DFT results

| Compound | Space group | System | measured | Theory | Formation energy [eV/atom] |
|---|---|---|---|---|---|
| CsCoO2 | I-42d | - | - | HSE06 | -1.38 |
| TiTeCl2 | C2/m | - | - | r²SCAN+U+rVV10 | -1.37 |
| KCu2VS4 | Ama2 | - | - | r²SCAN+rVV10 | -0.95 |
| Be₂TaB₆ | P6₃/mmc | - | - | r2SCAN | -0.11 |
| CeB8 | R-3m | - | - | PBE | -0.16 |
| KCr4O8 | I4/m | - | - | r²SCAN+rVV10 | -2.33 |
| elpasolite CeNaCs₂Br₆ | - | - | - | r2SCAN | -2.10 |
| sodium tetrafluoroferrate | Cmc2₁ | - | - | r2SCAN | -2.77 |
| GaZnNa | Cmcm | - | - | r2SCAN | -0.12 |
| ordered Cs₀.₆Li₀.₄F | Amm2 | - | - | r²SCAN0 | -2.92 |
| BeNi₃Sc₂Si₄ | Ibam | spin polarisation off | - | r2SCAN | -0.67 |
| BiHgK | P6₃/mmc | - | - | r2SCAN | -0.38 |
| germanium dioxide | P3̄m1 | - | GeO2 (phase not stated): formation enthalpy = -536.8 kJ/mol, or -1.855 eV/atom (298 K) | r²SCAN+rVV10 | -1.71 |
| Pt₃Rb₂Se₄ | R3̄m | - | - | HSEsol | -0.84 |
| CuNiSc₃Si | Cmc2₁ | - | - | r2SCAN | -0.53 |
| CrBa₂O₃ | Immm | - | - | r²SCAN+U | -2.59 |
| BeHF | P1̄ | - | - | r2SCAN | -1.76 |
| NaNpF6 | Fm-3m | - | - | r2SCAN | -3.49 |
| WRuP | Pnma | - | - | PBE | -0.36 |
| MnCe₂N₃ | Immm | - | formation enthalpy = -928 kJ/mol (oxide-melt drop solution calorimetry) | r2SCAN | -1.48 |
| lithium tetrafluoroaluminate | I4̄m2 | - | - | r2SCAN | -3.63 |
| V₄Ba₃K₄O₁₅ | R3̄m | - | - | r²SCAN+U | -2.64 |
| Cd₃Tl₂Te₄ | P4̄m2 | - | - | r²SCAN+rVV10 | -0.42 |
| Al₄Nb₄Ti₂C₉ | R3̄m | - | - | r2SCAN | -0.52 |